Experimentally, undoped Al2SiO5 (Pnma) has a band gap of 9.1 eV (single crystal, XPS valence edge plus core-level electron energy loss onset). TPSSh gives Ge_Al (6-fold site) in sillimanite (Al₂SiO₅) (sublattice concentration 1/8) (remark: doubtful: a missing or small moment may come from starting with too little spin, or none) a computed widest gap near the Fermi level of 3.591 eV, a computed gap between filled and empty levels of 0.000 eV, a net spin moment of the cell of 0.000 μB and a largest spin moment on one atom of 0.000 μB.

DD-PBE0 gives Cd3PI3 in Pm a computed widest gap near the Fermi level of 2.522 eV and a computed gap between filled and empty levels of 2.522 eV.

B3PW91 predicts that neutral V_O (next to 1 In, 1 Mo and 1 Sb) in In₂MoSbO₈ in Cmmm, orthorhombic (supercell size: 24 atoms) (remark: not the ground state) has a computed widest gap near the Fermi level of 1.964 eV, a computed gap between filled and empty levels of 1.964 eV, a net spin moment of the cell of 2 μB and a largest spin moment on one atom of 0.835 μB.

As measured, undoped ZnO (P63mc) has a band gap of 3.44 eV (0 K). r2SCAN predicts that Pt substituting for Zn in wurtzite ZnO in P63mc (1 in 18) has a computed widest gap near the Fermi level of 0.633 eV and a computed gap between filled and empty levels of 0.633 eV.

HSE06 predicts that a neutral Rb-on-Fr antisite in FrRbMnF6 in F-43m (36-atom cell) has a computed widest gap near the Fermi level of 5.520 eV, a computed gap between filled and empty levels of 5.520 eV, a net spin moment of the cell of 12 μB and a largest spin moment on one atom of 2.675 μB.

As measured, undoped Th3N4 (R-3m) has a band gap of 1.7 eV. PBEsol predicts that P_N (3-fold site) in Th₃N₄ in R3̄m, rhombohedral (6.25% P substitution) has a computed widest gap near the Fermi level of 1.162 eV and a computed gap between filled and empty levels of 1.162 eV.

DD-RSH-CAM predicts that B substituting for Al in YAlO3 in Pnma (1 in 8) has a computed widest gap near the Fermi level of 8.748 eV and a computed gap between filled and empty levels of 8.748 eV.

HSE06 predicts that Hg₂Cd₃MgTe₆ in C2, monoclinic has a computed widest gap near the Fermi level of 1.265 eV and a computed gap between filled and empty levels of 1.265 eV.

LC-ωPBE gives a neutral Cd vacancy in Mg3Cd2ZnTe6 in P-4m2 (48-atom cell) (remark: doubtful: the k-mesh, or the interpolation on it, may be too coarse) a computed widest gap near the Fermi level of 4.592 eV, a computed gap between filled and empty levels of 4.592 eV, a net spin moment of the cell of 2 μB and a largest spin moment on one atom of 0.339 μB.

LDA predicts that VY₂PO₈ in I4̄m2, tetragonal has a computed widest gap near the Fermi level of 2.924 eV and a computed gap between filled and empty levels of 2.924 eV.

HSE06 predicts that AlIn₂P₂As in Cm, monoclinic has a computed widest gap near the Fermi level of 1.690 eV and a computed gap between filled and empty levels of 1.690 eV.

TM gives Cu_Zn (site 2 of 2) in ZnCd₂Te₃ in P1, triclinic (sublattice concentration 1/4) a computed widest gap near the Fermi level of 0.900 eV and a computed gap between filled and empty levels of 0.000 eV.

PBEsol predicts that Ga₂InScN₄ in C2/m, monoclinic has a computed widest gap near the Fermi level of 1.540 eV and a computed gap between filled and empty levels of 1.540 eV.

HSE06 predicts that neutral Se_S in Pb₈S₃SeTe₄ in R3̄m, rhombohedral (supercell size: 32 atoms) has a computed widest gap near the Fermi level of 0.941 eV and a computed gap between filled and empty levels of 0.941 eV.

HSE06 gives Bi_Ti (5-fold site) in Ti₂HfGeO₈ in Cm, monoclinic (sublattice concentration 1/6) a computed widest gap near the Fermi level of 1.656 eV, a computed gap between filled and empty levels of 1.181 eV, a net spin moment of the cell of 1 μB and a largest spin moment on one atom of 0.228 μB.

HSE06 gives a neutral Sn vacancy (6-fold site) in Sn2Ge3SiN8 in R3m (28-atom cell) a computed widest gap near the Fermi level of 0.389 eV, a net spin moment of the cell of 4 μB and a largest spin moment on one atom of 0.576 μB.

In the lab, ZnMgO2 (alloy, P63mc) shows a band gap of 4.5 eV (film). HSE06 gives P_O (next to 3 Mg and 1 Zn) in ZnMgO₂ in Pmc2₁, orthorhombic (sublattice concentration 1/16) a computed widest gap near the Fermi level of 1.115 eV, a computed gap between filled and empty levels of 1.115 eV, a net spin moment of the cell of 1 μB and a largest spin moment on one atom of 0.412 μB.

In experiments on PbSe0.5Te0.5 (alloy, Fm-3m), the band gap is 0.3 eV (300 K, optical gap). LDA predicts that Pb2SeTe in C2/m (remark: doubtful: the cells may differ in a second way, such as a distortion that only some of them made, so their differences needn't come from the stated change) has a computed widest gap near the Fermi level of 0.470 eV.

HSE06+D3(BJ) predicts that neutral V_Br in NbCl₂BrI in Immm, orthorhombic (supercell size: 30 atoms) has a computed widest gap near the Fermi level of 1.279 eV, a computed gap between filled and empty levels of 0.000 eV, a net spin moment of the cell of 1 μB and a largest spin moment on one atom of 0.669 μB.

HSE06 predicts that neutral V_Ga in GaTlF₆ in R3̄, rhombohedral (supercell size: 32 atoms) has a computed widest gap near the Fermi level of 3.352 eV, a computed gap between filled and empty levels of 3.352 eV, a net spin moment of the cell of 3 μB and a largest spin moment on one atom of 0.507 μB.

HISS predicts that a neutral O vacancy (next to 1 Hf and 2 Ti) in HfTi2SiO8 in Cmm2 (48-atom cell) (remark: doubtful) has a computed widest gap near the Fermi level of 2.568 eV.

HSE06 gives neutral V_K in KBrF₄ in I4/mcm, tetragonal (supercell size: 24 atoms) a computed widest gap near the Fermi level of 5.054 eV and a computed gap between filled and empty levels of 0.000 eV.

HSE06 predicts that P_S (site 1 of 2) in CdCu₂GeS₃Te in Cm, monoclinic (sublattice concentration 1/12) has a computed widest gap near the Fermi level of 0.881 eV and a computed gap between filled and empty levels of 0.000 eV.

HSE06 predicts that a neutral Zn vacancy (next to 3 Se and 1 Te) in Zn3Se2Te in C222 (24-atom cell) (remark: doubtful: the run may have ended in a false, metastable or unconverged electronic or spin state) has a computed widest gap near the Fermi level of 2.019 eV and a computed gap between filled and empty levels of 0.000 eV.